A15 V3Si (Pm-3n) | r²SCAN | volume 12.8 Å³ per atom [experiment: volume = 13.03 Å³/atom (diffraction)]